Calculated properties

| Crystal | Symmetry | Case | Functional | Remark | Calculated minimum direct band gap [eV] | experimental value |
|---|---|---|---|---|---|---|
| AlAs (110) surface | - | 12.2 Å thin film | PBEsol | - | 1.556 | bulk AlAs (zincblende, F-43m): smallest direct gap 3.02 eV (300 K) |
| ordered Ge₀.₇₅Si₀.₂₅ | #186 | - | HSE06@PBE | - | 0.622 | - |
| ordered Mg₀.₅Cd₀.₅S | #156 | - | PBE0@PBE | - | 3.691 | - |
| W2Mo2S5Se3 | Cm | - | LDA | - | 1.505 | - |
| Hf₃S₄Se₂ | #8 | - | HSE06@PBE | - | 1.792 | - |
| ordered Sn₀.₅Ge₀.₅S₀.₅Te₀.₅ (010) surface | #8 | 4.2 Å thin film | HSE06@PBE | - | 1.927 | - |
| Si₂GeN₄ | #11 | - | HSE06@PBE | - | 5.139 | - |
| AlP | - | slab cut parallel to the (110) plane, ~10 Å thick, outermost P replaced by As | PBE | - | 1.308 | - |
| GaNbC2 | P63mc | - | HSE06@PBE | - | 1.762 | - |
| SnTiSr₂O₆ (100) surface | #87 | 5.6 Å thin film | PBE0 | - | 5.254 | - |
| rosiaite-type CaSb₂O₆ (112̄0) surface | - | 5.3 Å thin film | HSE06@PBE | - | 3.597 | - |
| Ga3PAs2 | Imm2 | - | HSE06@PBE | - | 1.719 | - |
| moncheite (PtTe₂) | - | (101̄0)-oriented surface, 3.5 Å thin film | PBEsol | - | 1.232 | PtTe2 (1T monolayer, P-3m1): band gap 0.51 eV (monolayer, film, scanning tunneling spectroscopy) |
| ZrTiO4 | I-4m2 | (100) surface, 9.7 Å film | PBEsol | - | 2.661 | bulk ZrTiO4 (alloy, Pbcn): band gap 3.65 eV (diffuse reflectance at room temperature) |
| Ga₂CaAs₂ (112̄0) surface | #166 | 8.1 Å thin film | HSE06 | - | 0.740 | - |
| 3R-MoS2 | R3m | sheet, 2 layers | HSE06 | - | 2.314 | - |
| Zn₂MgS₃ (010) surface | #9 | 5.7 Å thin film | PBEsol | - | 2.986 | - |
| ordered Mg₀.₂₅Zn₀.₇₅O (112̄0) surface | #156 | 8.1 Å thin film | HSE06 | - | 3.342 | Mg0.25Zn0.75O (alloy, P63mc): band gap 3.83 eV (film, optical absorption) |
| ordered Sn₀.₅Ge₀.₅SSe | #6 | isolated sheet, 1 ML | revPBE+D3(BJ) | - | 0.473 | - |
| LiF | - | (001) film, about 10 Å thick, with Na for the outermost Li | HSE06@PBE | - | 7.509 | - |
| Sr2PbO4-type SnCd₂O₄ (010) surface | - | 15.2 Å thin film | HSE06@PBE | - | 1.734 | - |
| alpha-MgCl₂ | #166 | isolated sheet, 4-layer stack | revPBE+D3(BJ) | - | 5.926 | bulk MgCl2 (R-3m): band gap 9.2 eV |
| rhombohedral Bi₂Te₃ | #166 | isolated sheet, 1 ML | LDA | - | 1.241 | bulk Bi2Te3 (R-3m): smallest direct gap 0.18 eV |
| orthorhombic AgCsCl₂ (001) surface | - | 11.6 Å thin film | HSE06@PBE | - | 4.200 | - |
| GaSb | - | slab cut parallel to the (110) plane, ~9 Å thick | LDA | - | 0.902 | - |
| CdTe (110) surface | - | 11.7 Å thin film | HSE06 | - | 1.981 | bulk CdTe (F-43m): band gap 1.45 eV (298 K) |
| M'-YTaO4 | P2/c | (010) surface, 16.3 Å film | HSE06@PBE | - | 6.177 | bulk YTaO4 (C2/c): optical gap 5.0 eV (single crystal, absorption edge from Tauc plots of polarized transmittance) |
| HfSTe | P63mc | sheet, 3 layers | r2SCAN | doubtful: the gap is so narrow that the bands may be crossed or inverted | 0.706 | - |
| chalcopyrite ZnGeP₂ (110) surface | #122 | 3.9 Å thin film | HSE03 | - | 1.866 | bulk ZnGeP2 (I-42d): smallest direct gap 2.39 eV (300 K, reflectance spectra) |
| galena (PbS) | - | - | HSE06 | - | 0.770 | smallest direct gap 0.41 eV (rocksalt, 300 K, direct) |
| ordered In₀.₅Al₀.₅N (010) surface | #8 | 8.3 Å thin film | HSE06@PBE | - | 2.117 | In0.5Al0.5N (alloy, wurtzite, P63mc): optical gap 2.56 eV (film, sputtered on sapphire, degenerate n-type 10^20-10^21 cm-3, Burstein-Moss shifted) |
| Ba₂S₃ (110) surface | #109 | 8.3 Å thin film | optB88-vdW | - | 2.022 | - |